Simulation summary

formula; space group; system; experiment; method; result
In3P2As; P-4m2; Sn substituting for In (site 2 of 3), 1 in 24; -; r²SCAN; "unit cell dimension a 4.237 angstrom; cell length c 17.93 angstrom; ⟨d⟩ from the doped site to its 4 NNs 2.635 angstrom; volume change per atom 0.687 %"
Hf₃Zr₃GeSi₂; P6̄2m; -; -; r²SCAN; "unit cell dimension a 7.382 angstrom; cell length c 3.731 angstrom; density 8.844 g/cm3; nearest-neighbor distance averaged over all atoms 2.779 angstrom; average distance from Hf to its 11 nearest neighbors 3.067 angstrom"
UCoO4; Imma; Cr substituting for Co, 1 in 4; -; PBEsol; "unit cell dimension a 6.518 angstrom; unit cell dimension b 6.751 angstrom; cell length c 6.264 angstrom; ⟨d⟩ from the doped site to its 6 NNs 1.969 angstrom; volume change per atom -0.737 %"
Sr₄Ga₃Ge; Pmm2; calcium substitutional on strontium (Ca_{Sr}) (next to 5 Ga and 2 Ge), 1 out of 16; -; r²SCAN; "unit cell dimension a 4.344 angstrom; unit cell dimension b 4.726 angstrom; cell length c 11.81 angstrom; ⟨d⟩ from the doped site to its 7 NNs 3.329 angstrom; volume change per atom -0.905 %"
LaY₄Al₂; -; (112̄0) thin film, thickness t ≈ 8 Å (ordered-cell indices); -; PBEsol; "unit cell dimension a 8.348 angstrom; unit cell dimension b 9.198 angstrom; nearest-neighbor distance averaged over all atoms 3.064 angstrom; distance between the outermost atomic planes 5.662 angstrom"
Sb2STe2; R3m; Bi substituting for Te (6-fold site), under +1.2% of biaxial strain in the (0001) plane, 12.5% Bi; -; rev-vdW-DF2; "unit cell dimension a 4.234 angstrom; cell length c 28.69 angstrom; ⟨d⟩ from the doped site to its 6 NNs 3.170 angstrom; volume change per atom -0.100 %"
AgSbGa₂S₅; -; tin substitutional on antimony (Sn_{Sb}) in a sheet, 1 out of 4; -; PBEsol; "unit cell dimension a 3.773 angstrom; distance between the outermost atomic planes 12.62 angstrom; ⟨d⟩ from the doped site to its 6 NNs 2.783 angstrom; change in the in-plane area per atom -0.331 %"
Zr2AlC; R-3m; -; -; r²SCAN; "unit cell dimension a 3.316 angstrom; cell length c 21.79 angstrom"
RbNaPb₂As₂; P3m1; -; -; HSE06; "unit cell dimension a 4.271 angstrom; cell length c 12.25 angstrom; density 5.770 g/cm3; nearest-neighbor distance averaged over all atoms 2.940 angstrom; minimum nearest-neighbour distance 2.814 angstrom"
Y₂Sc₂O; P4/mmm; -; -; r²SCAN; "unit cell dimension a 5.095 angstrom; cell length c 4.220 angstrom"
Ag2ZnSnS4; I-42m; -; "a = 5.786, c = 10.829 Å (pirquitasite, stannite type); Ag2ZnSnS4 (pirquitasite, I-4): density = 4.822 g/cm³ (calculated from X-ray cell, X-ray diffraction)"; PBEsol; "unit cell dimension a 5.473 angstrom; cell length c 11.88 angstrom; density 4.927 g/cm3; nearest-neighbor distance averaged over all atoms 2.392 angstrom; average distance from Ag to its 4 nearest neighbors 2.494 angstrom"
FeCo2Ni2; I4mm; -; -; PBEsol; "unit cell dimension a 2.460 angstrom; cell length c 17.43 angstrom; density 9.166 g/cm3; nearest-neighbor distance averaged over all atoms 2.443 angstrom; minimum nearest-neighbour distance 2.421 angstrom"
CuCo2As2O8; P-1; -; -; r²SCAN; "unit cell dimension a 5.045 angstrom; unit cell dimension b 5.314 angstrom; cell length c 6.651 angstrom"
TaPtCu₄; F4̄3m; palladium substitutional on copper (Pd_{Cu}), 1 out of 16; -; r²SCAN; "unit cell dimension a 6.774 angstrom; ⟨d⟩ from the doped site to its 6 NNs 2.454 angstrom; volume change per atom 1.490 %"
Ca₃Gd₄O₉; R3; -; -; PBEsol; "unit cell dimension a 5.802 angstrom; cell length c 25.26 angstrom"
L12 CrCo3; Pm-3m; -; -; r²SCAN; "unit cell dimension a 3.515 angstrom; density 8.751 g/cm3; nearest-neighbor distance averaged over all atoms 2.485 angstrom; average distance from Co to its 12 nearest neighbors 2.485 angstrom"
ε-InSe; -; iron substitutional on selenium (Fe_{Se}) (site 1 of 2), x_Fe = 25%; -; r²SCAN+rVV10; "unit cell dimension a 3.892 angstrom; cell length c 15.97 angstrom; ⟨d⟩ from the doped site to its 3 NNs 2.596 angstrom; volume change per atom -11.05 %"
In₇GaAs₄Sb₄; Pm; germanium substitutional on arsenic (Ge_{As}) (site 1 of 4), 1 out of 8; -; r²SCAN; "unit cell dimension a 7.740 angstrom; unit cell dimension b 4.387 angstrom; cell length c 14.80 angstrom; ⟨d⟩ from the doped site to its 4 NNs 2.570 angstrom; volume change per atom -0.214 %"
Si4CGe3; Pmm2; P substituting for Si (site 8 of 8), 6.25% P; -; r²SCAN; "unit cell dimension a 3.697 angstrom; unit cell dimension b 3.808 angstrom; cell length c 21.10 angstrom; ⟨d⟩ from the doped site to its 2 NNs 2.090 angstrom; volume change per atom 1.191 %"
CdZn4S2Se3; Imm2; F substituting for S (next to 4 Zn), 1 in 6; -; r²SCAN; "unit cell dimension a 3.987 angstrom; unit cell dimension b 4.011 angstrom; cell length c 27.94 angstrom; ⟨d⟩ from the doped site to its 4 NNs 2.425 angstrom; volume change per atom -0.928 %"
WAl4; Cm; Sn substituting for W (11-fold site), 1 in 6; -; r²SCAN; "unit cell dimension a 5.308 angstrom; unit cell dimension b 17.80 angstrom; cell length c 5.252 angstrom; ⟨d⟩ from the doped site to its 11 NNs 2.924 angstrom; volume change per atom 2.911 %"
Cd₄STe₃; Amm2; arsenic substitutional on sulfur (As_{S}), 1 out of 4; -; r²SCAN; "unit cell dimension a 4.517 angstrom; unit cell dimension b 8.976 angstrom; cell length c 12.90 angstrom; ⟨d⟩ from the doped site to its 4 NNs 2.620 angstrom; volume change per atom 0.354 %"
VPt₄; C2/m; -; -; r²SCAN; "unit cell dimension a 8.748 angstrom; unit cell dimension b 3.858 angstrom; cell length c 6.187 angstrom"
SrAl12; I4/mmm; -; -; r²SCAN; "unit cell dimension a 9.334 angstrom; cell length c 5.390 angstrom"
sudovikovite (PtSe₂); -; tin substitutional on platinum (Sn_{Pt}), 1 out of 9; -; r²SCAN+D3(BJ); "unit cell dimension a 3.721 angstrom; cell length c 5.596 angstrom; ⟨d⟩ from the doped site to its 6 NNs 2.667 angstrom; volume change per atom 6.353 %"
RaS₂; C2/c; oxygen substitutional on sulfur (O_{S}), 1 out of 16; -; HSE06; "unit cell dimension a 9.381 angstrom; unit cell dimension b 4.886 angstrom; cell length c 9.299 angstrom; mean dopant–nearest-neighbour distance 1.694 angstrom; volume change per atom -2.097 %"
ThBrCl; P21/m; -; -; r²SCAN+D3(BJ); "unit cell dimension a 6.285 angstrom; unit cell dimension b 3.635 angstrom; cell length c 7.354 angstrom"
Mg₃Nb₆O₁₁; P3̄m1; erbium substitutional on magnesium (Er_{Mg}) (4-fold site), 1 out of 6; -; PBEsol; "unit cell dimension a 6.054 angstrom; cell length c 7.518 angstrom; ⟨d⟩ from the doped site to its 4 NNs 2.120 angstrom; volume change per atom 1.886 %"
Li₄Sr₃Si₂N₆; C2/m; phosphorus substitutional on nitrogen (P_{N}) (7-fold site), 1 out of 18; -; r²SCAN; "unit cell dimension a 6.201 angstrom; unit cell dimension b 9.771 angstrom; cell length c 6.298 angstrom; mean dopant–nearest-neighbour distance 2.183 angstrom; volume change per atom 4.399 %"
NiAs-type TiS; -; -; a = 3.305, c = 6.36 Å; r²SCAN; "unit cell dimension a 3.268 angstrom; cell length c 6.415 angstrom"
L12 VCo₃; -; silver substitutional on cobalt (Ag_{Co}), 1 out of 24; -; r²SCAN; "unit cell dimension a 3.500 angstrom; ⟨d⟩ from the doped site to its 12 NNs 2.551 angstrom; volume change per atom 2.117 %"
YAu₄Ag₂; I4/mmm; -; -; r²SCAN; "unit cell dimension a 7.114 angstrom; cell length c 5.359 angstrom; density 13.38 g/cm3; nearest-neighbor distance averaged over all atoms 2.807 angstrom; average distance from Y to its 12 nearest neighbors 3.238 angstrom"